Simulation summary

Q: What does HSE06 give for AgPd [C2/m, monoclinic]?
A: The volume is 16 Å³/atom.

Task: estimate the PBEsol result for ZrMgO3 [R32, rhombohedral].
Answer: volume 12 Å³/atom

Q: What does HSEsol give for Ni2LaMgP2 [P-3m1, trigonal]?
A: The volume is 15 Å³/atom.

Q: What does PBEsol+D3 give for beta-Ga2Se3 (+4.5% (010) biaxial strain)?
A: The volume is 26 Å³/atom.
In the lab, unstrained Ga2Se3 (Cc) shows a volume of 24.56 Å³/atom (diffraction).

Q: What does r²SCANh+SOC give for chalcopyrite AlAgS2?
A: The volume is 21 Å³/atom.
Measurements on it find a volume of 20.80 Å³/atom (diffraction).

Q: What does OFR2 give for GeC [R-3m, rhombohedral] (+3% (10-10) biaxial strain)?
A: The volume is 13 Å³/atom.

Task: estimate the rigid-ion Morse (force field) result for CaGeO3 perovskite [Pnma] (+1% uniaxial strain along [001]).
Answer: volume 11 Å³/atom
Measurements on unstrained CaGeO3 (Pnma) find a volume of 10.32 Å³/atom (diffraction).

Task: estimate the LDA result for Ag4Sn2S2Te3Se [P1].
Answer: volume 28 Å³/atom

Task: estimate the r²SCAN result for PdCoSc2 [P4/mmm, tetragonal].
Answer: volume 17 Å³/atom

Task: estimate the BLYP result for Nb2C [P-3m1, trigonal].
Answer: volume 15 Å³/atom

Task: estimate the PBEsol result for OsGa3 [P42/mnm] (at 9 GPa).
Answer: volume 17 Å³/atom

Q: What does HSEsol give for V2WMo [Fm-3m] (at 6 GPa)?
A: The volume is 14 Å³/atom.

Q: What does WC give for Sr2AsBr [R-3m] (+1.2% biaxial strain in the (0001) plane)?
A: The volume is 32 Å³/atom.

Q: What does r²SCAN give for NbSnPb2O6 [R3m, rhombohedral]?
A: The volume is 14 Å³/atom.

Task: estimate the PBEsol result for ordered GeS0.8Te0.2 [I-4m2, tetragonal].
Answer: volume 21 Å³/atom

Task: estimate the r²SCAN result for CuNiO2 [C2/m].
Answer: volume 10 Å³/atom

Q: What does r²SCAN give for K2CsAsO4 [I-42m, tetragonal] (under 10 GPa)?
A: The volume is 17 Å³/atom.

Q: What does PBEsol give for Al2Te4Se [I4/m, tetragonal]?
A: The volume is 29 Å³/atom.

Task: estimate the r²SCAN+D3(BJ)-ATM result for RhPtZnGa [Pmmm].
Answer: volume 14 Å³/atom

Q: What does MACE-MPA-0 (machine-learned potential) give for WSiO4 [I41md, tetragonal]?
A: The volume is 10 Å³/atom.

Q: What does r²SCAN give for Ga3In2P2As3 [R3m, rhombohedral]?
A: The volume is 24 Å³/atom.

Q: What does EAM (force field) give for Al4Ta2Ti [I4/mmm, tetragonal]?
A: The volume is 18 Å³/atom.

Task: estimate the PBEsol result for ordered Sc2Te2.5S0.5 [P-1, triclinic].
Answer: volume 27 Å³/atom

Task: estimate the BEEF-vdW result for Ni3V2 [I4/mmm, tetragonal].
Answer: volume 12 Å³/atom

Q: What does PET-OMat-S (machine-learned potential) give for Pd2Si3 [P63/mmc, hexagonal]?
A: The volume is 16 Å³/atom.

Task: estimate the AM05 result for NaLuS2 [R-3m] (-3% biaxial strain in the (0001) plane).
Answer: volume 21 Å³/atom
Experimentally, unstrained NaLuS2 (R-3m) has a volume of 21.69 Å³/atom (300 K, diffraction).

Task: estimate the PBEsol result for Li2PtH6 [Fm-3m] (+1.2% biaxial strain in the (001) plane).
Answer: volume 8 Å³/atom

Q: What does r²SCAN give for Sc2Si [P4/nmm, tetragonal]?
A: The volume is 20 Å³/atom.

Q: What does r²SCAN give for Cu2Sb-type AlMnGe [P4/nmm, tetragonal] (uniaxial [001] strain of -1%)?
A: The volume is 15 Å³/atom.
In the lab, unstrained AlMnGe (P4/nmm) shows a volume of 15.15 Å³/atom (diffraction).

Q: What does PBEsol give for R-Nb2O5 (uniaxial [010] strain of -2%)?
A: The volume is 14 Å³/atom.
As measured, unstrained Nb2O5 (C2/m) has a volume of 14.64 Å³/atom (diffraction).

Task: estimate the LDA result for YCaNO [P4/mmm, tetragonal].
Answer: volume 14 Å³/atom

Q: What does r²SCAN give for Mo5Ti2Ta [I4/mmm, tetragonal]?
A: The volume is 16 Å³/atom.